1. cubic SrTiO3 in Pm-3m, at 16 GPa: PBEsol static dielectric constant κ 132 [measured: SrTiO3 (Pm-3m) at ambient pressure: static permittivity 300 (microwave)]
2. MgO in Fm-3m: PBEsol+D3(BJ) static dielectric constant κ 10 [measured: static permittivity 9.8 (periclase)]
3. cubic ZrBaO3 in Pm-3m: LDA static dielectric constant κ 58 [measured: static permittivity 36 (cubic perovskite, ceramic, 300 K, dielectric spectroscopy)]
4. rock-salt NaCl in Fm-3m: PBE+D2 static dielectric constant κ 4 [measured: static permittivity 5.9]
5. Al5In3N8 in Pm: r2SCAN static dielectric constant κ 10
6. alpha-quartz SiO2 in P3121, (0001) biaxial strain, ε = -1.2%: PBEsol static dielectric constant κ 5 [measured: unstrained SiO2 (quartz, P3121): static permittivity 4.5 (approximate)]
7. Zn2BeS2Se in P3m1: PBEsol static dielectric constant κ 9
8. CoVSi in F-43m, (001) biaxial strain, ε = +1%: r2SCAN (remark: doubtful) static dielectric constant κ 40
9. α-Cs3Sb2Cl9 in P321: PBEsol static dielectric constant κ 12
10. Mg3P2 in P-3m1, (0001) biaxial strain, ε = -0.5%: PBEsol static dielectric constant κ 21
11. NaLuS2 in R-3m: PBEsol static dielectric constant κ 13
12. Ca2TiSnO6 in I4/m: PBEsol static dielectric constant κ 53
13. Ruddlesden-Popper ZrBa2O4: PBEsol static dielectric constant κ 36
14. Al4P3As in I-42m: PBEsol static dielectric constant κ 11
15. antifluorite Na2Se, (110) biaxial strain, ε = +2%: PBEsol static dielectric constant κ 7
16. ZnMgO2 in R-3m, uniaxial strain ∥ [1-100]: -1.6%: PBEsol static dielectric constant κ 16